At the r2SCAN+rVV10 level, Pd9FeMn2 in P4/mmm, No. 123 shows a magnetic moment per atom of 1.22 Bohr magnetons per atom.
According to GFN1-xTB (tight binding), β-SiC (+3% (110) biaxial strain) has an average volume per atom of 11.8 Å^3/atom. As measured, unstrained SiC (F-43m) has a volume of 10.35 Å³/atom (diffraction).
At the r2SCAN+D3(BJ) level, VNb2TaO10 in Pm, No. 6 (uniaxial strain ε = +0.75% along [100]) shows a strain energy Es of 0.322 meV/atom and an applied uniaxial stress (σ > 0 for tension) of 1.209 GPa.
At the optB88-vdW level, wurtzite MgTe (-0.75% (0001) biaxial strain) shows an electron effective mass of 0.18 mₑ.
According to LDA, GaAl2P3 in I-4m2 has a formation energy per atom of -0.53 eV atom⁻¹.
At the PET-OMat-S (machine-learned potential) level, Al4C2Si in R3m (remark: without LO-TO splitting) shows a maximum zone-center phonon frequency (no LO-TO splitting) of 806 cm⁻¹.
At the PBEsol level, rock-salt TiN in Fm-3m (+2% biaxial strain in the (001) plane) shows an average volume per atom of 9.6 Å^3/atom. Experiment gives unstrained TiN (Fm-3m) a volume of 9.49 Å³/atom (diffraction).
At the GFN1-xTB (tight binding) level, AlB3As2P2 in Pmm2, No. 25 shows a calculated bandgap energy of 0.00 eV.
According to optB88-vdW, rock-salt CdS in Fm-3m has a formation energy per atom of -0.75 eV atom⁻¹. In experiments on CdS (P63mc), the formation enthalpy is -161.9 kJ/mol (single crystal, 298 K).
At the PBEsol level, IrGe in Pnma (-1% biaxial strain in the (001) plane) shows an average volume per atom of 15.3 Å^3/atom. In the lab, unstrained IrGe (Pnma) shows a volume of 15.37 Å³/atom (diffraction).
According to LDA, Rb2ClI in R-3m, No. 166 has a formation energy per atom of -1.93 eV atom⁻¹.
According to revTPSS, Ge2Ga2S5 in P-3m1, No. 164 (remark: doubtful: it includes the strain energy of another functional's geometry) has a formation energy per atom of -0.41 eV atom⁻¹.
At the LDA level, Ge5S4Se in I4/mmm, No. 139 shows a formation energy per atom of -0.32 eV atom⁻¹.
At the PBE level, AlTaZrC in P-3m1, No. 164 shows an average DOS within approximately ±0.2 eV of the Fermi level of 0.332 states/eV per atom.
At the SCAN level, Sn3N4 in I-43d (remark: doubtful) shows an orientationally averaged effective hole mass (harmonic average) of 1.306 mₑ.
At the PET-OMat-S (machine-learned potential) level, GeBiSbSe4 in I-4m2 shows an average volume per atom of 27.8 Å^3/atom.